Calculated properties

At the DFT-r2SCAN level, Pd2Ti5C4 [R-3m] shows a bulk elastic modulus of 205 GPa.

At the DFT-r2SCAN level, Hf2ZrTiWC5 [P63mc] shows a bulk elastic modulus of 272 GPa.

At the DFT-r2SCAN level, PdZn15Te15 [Pmm2] shows a bulk elastic modulus of 50 GPa.

At the DFT-r2SCAN level, BaFe2Al9 [P6/mmm] shows a bulk elastic modulus of 79 GPa. Experiment gives it a bulk modulus of 75 GPa (295 K, synchrotron powder XRD to 7 GPa).

At the DFT-r2SCAN level, ReMo3Si8 [Pm] shows a bulk elastic modulus of 210 GPa.

According to DFT-r2SCAN, V7NbS14 [P-3] has a bulk elastic modulus of 62 GPa.

According to DFT-r2SCAN, RhZnO3 [C2/m] has a bulk elastic modulus of 157 GPa.

According to DFT-r2SCAN, AlBiO3 [R-3] has a bulk elastic modulus of 37 GPa.